Simulation summary

| Compound | Space group | Theory | Result | observed |
|---|---|---|---|---|
| C14 ZrAl2 | P63/mmc | MS2 | a-axis lattice constant 5.269 angstrom; lattice parameter c 8.729 angstrom | a = 5.282, c = 8.748 Å (Zn2Mg type) |
| AuGa2 | Fm-3m | optB88-vdW | a-axis lattice constant 6.237 angstrom | a = 6.07 Å (fluorite type (C1)) |
| NaSmP2S6 | P21/c | r²SCAN0 | a-axis lattice constant 11.708 angstrom; lattice parameter b 7.338 angstrom; lattice parameter c 11.108 angstrom; angle between the a and c axes 111.69 degrees | - |
| orthorhombic Fe7C3 | Pnma, no. 62 | DFT-LDA | a-axis lattice constant 4.393 angstrom; lattice parameter b 6.653 angstrom; lattice parameter c 11.385 angstrom | a = 4.537, b = 6.892, c = 11.913 Å (diffraction, on the paper's own axes) |
| YGa | Cmcm, no. 63 | vdW-DF3-opt2 | a-axis lattice constant 4.302 angstrom; lattice parameter b 10.827 angstrom; lattice parameter c 4.038 angstrom | a = 4.302, b = 10.86, c = 4.073 Å (diffraction, on the paper's own axes) |
| hexagonal phosphoric anhydride | R3c, no. 161 | r²SCAN+D4 | a-axis lattice constant 9.991 angstrom; lattice parameter c 13.420 angstrom | a = 10.31, c = 13.3 Å (M-P2O5 (molecular lattice, P4O10 molecules), single crystal, X-ray diffraction) |
| Sm-211 (BaSm2CuO5) | - | r²SCAN | a-axis lattice constant 12.366 angstrom; lattice parameter b 5.757 angstrom; lattice parameter c 7.298 angstrom | a = 12.405, b = 5.744, c = 7.283 Å (diffraction, on the paper's own axes) |
| jadarite (NaLiHSiB3O8) | - | revPBE+D3 | a-axis lattice constant 6.765 angstrom; lattice parameter b 13.891 angstrom; lattice parameter c 7.681 angstrom; angle between the a and c axes 124.01 degrees | - |